First-principles data

Task: estimate the PBE0@PBE result for Ag2Se in Pn-3m (at 1.5 GPa).
Answer: calculated direct band gap 3.418 eV
As measured, Ag2Se (P212121) at ambient pressure has a band gap of 0.2 eV (polycrystal).

Task: estimate the SevenNet-0 (machine-learned potential) result for Ga4PAs3 in Amm2 (in the unit cell of Al4PAs3).
Answer: K0 66 GPa

Task: estimate the PBE result for CdSnMgO3 in Pmm2.
Answer: atomic volume 18.0 Å^3/atom

Task: estimate the LDA result for rock-salt HfN in Fm-3m (+3% (001) biaxial strain).
Answer: electronic density of states near the Fermi level (within about 0.2 eV) 0.301 states/eV per atom, Fermi velocity averaged over the Fermi surface 10.80 10⁵ m/s, strain energy 41.57 meV per atom and half-trace of the in-plane stress tensor (compression negative) 18.44 GPa

Task: estimate the WC result for TiMoCo2Al4 in Pmm2.
Answer: electronic density of states near the Fermi level (within about 0.2 eV) 0.902 states/eV per atom, spin polarization near EF -12.67 % and maximum local spin moment 1.023 μ_B

Task: estimate the PBEsol result for Y2MnNiO6 in P-6m2.
Answer: maximum local spin moment 2.942 μ_B
In experiments on Y2MnNiO6 (P21/c), the ordered moment is 3.12 μB (for Mn, 10 K, neutron powder diffraction).

Task: estimate the PBEsol result for Ga2NP in Cm (uniaxially strained by -1% along [100]).
Answer: atomic volume 15.2 Å^3/atom

Task: estimate the MACE-MPA-0 (machine-learned potential) result for LiTlSnP2 in P-4m2.
Answer: atomic volume 28.2 Å^3/atom

Q: What does TASK give for Sc2BN3 in P6_3mc?
A: The effective mass of electrons is 0.35 m_0.

Task: estimate the PBEsol result for HgZnAl6 in P4/mmm (+1.2% (110) biaxial strain) (remark: doubtful).
Answer: strain energy 2.179 meV per atom

Q: What does PBE+D3(BJ) give for Ca4AsI5 in I4/mmm?
A: The ΔHf is -1.69 eV per atom.

Q: What does rev-vdW-DF2 give for 1T-HfS2?
A: The calculated electronic band gap is 0.98 eV.
When it is measured, the band gap is 2.06 eV (20 K, transmittance and thermoreflectance).

Q: What does r2SCAN give for GeSi3 in R3m (+1.5% biaxial strain in the (0001) plane, other dimensions held)?
A: The calculated electronic band gap is 0.71 eV.

Task: estimate the SevenNet-l3i5 (machine-learned potential) result for Mg3Cd3S5Se in P3m1.
Answer: K0 52 GPa

Task: estimate the PBEsol result for rhombohedral BaTiO3 in R3m.
Answer: calculated electronic band gap 2.24 eV
In experiments on BaTiO3 (P4mm), the band gap is 3.55 eV (polycrystal, optical band gap).

Task: estimate the PBE result for ZrTi2N3 in P-3m1 (P3m1 configuration, 17% heteroatomic pairs).
Answer: electronic density of states near the Fermi level (within about 0.4 eV) 0.376 states/eV per atom

Q: What does PBE+D3(BJ) give for 6R-CaSi2 in R-3m?
A: The density of states at the Fermi energy is 0.180 states/eV per atom.

Task: estimate the PBE result for TaNbN2 in C2.
Answer: ΔHf -1.14 eV per atom

Task: estimate the PBEsol result for Pb3Ta3C4Ge2 in P3m1.
Answer: electronic density of states near the Fermi level (within about 0.4 eV) 0.449 states/eV per atom

Task: estimate the r2SCAN result for SrSnO3 in Cmcm.
Answer: atomic volume 13.3 Å^3/atom
In experiments on SrSnO3 (Pnma), the volume is 13.13 Å³/atom (diffraction).

Q: What does AM05 give for GeSn2N4 in P2_1/m (uniaxially strained by -2% along [001])?
A: The strain energy is 1.699 meV per atom and the uniaxial tensile stress (negative in compression) is -1.764 GPa.

Task: estimate the PBEsol result for LiNbO3 in Cmcm.
Answer: calculated electronic band gap 3.31 eV
Measurements on LiNbO3 (R3c) find a band gap of 4.0 eV (approximate).

Task: estimate the revTPSS result for Nb2ZrTiO8 in Pmm2.
Answer: maximum local spin moment 0.660 μ_B

Task: estimate the PET-OMat-S (machine-learned potential) result for TlCaF3 in Pm-3m (in the unit cell of CsCaF3).
Answer: lowest q = 0 optical phonon frequency ν_opt (minus sign if imaginary) -44.63 cm⁻¹

Task: estimate the LDA result for Pb2TiHfO6 in P4/mmm.
Answer: calculated electronic band gap 1.49 eV

Q: What does r²SCAN+SOC give for InAl2AsSb2 in Cm?
A: The atomic volume is 28.8 Å^3/atom.

Q: What does Tersoff (force field) give for zinc-blende GaAs in F-43m?
A: The shear modulus (VRH average) is 38.61 GPa, the Hill Young's modulus EH is 98.58 GPa, the C11 is 123.9 GPa, the C12 is 48.32 GPa, the C44 is 39.18 GPa and the Poisson's ratio from the Hill-averaged bulk and shear moduli is 0.277.
Experimentally, it has a shear modulus of 46.6 GPa, a Young's modulus of 118 GPa, a C11 of 118.77 GPa (β-ZnS type, single crystal, 298 K), a C12 of 53.8 GPa (cubic, single crystal), a C44 of 59.4 GPa (zinc blende, 300 K) and a Poisson's ratio of 0.24.

Q: What does HSE06@PBE give for BaCaZr2O6 in Amm2 (in the unit cell of BaSrZr2O6)?
A: The calculated direct band gap is 5.629 eV.

Task: estimate the r2SCAN result for NdRh3C in Pm-3m (-0.75% (001) biaxial strain).
Answer: atomic volume 14.8 Å^3/atom

Task: estimate the LDA result for ZrSnTe4 in P2/m (remark: doubtful: it includes the strain energy of another functional's geometry).
Answer: ΔHf -0.43 eV per atom

Q: What does PW91 give for ZrS2 in P2_1/c?
A: The calculated direct band gap is 0.922 eV.

Q: What does PBE give for Li2BiSbS4 in Pmma?
A: The atomic volume is 21.1 Å^3/atom.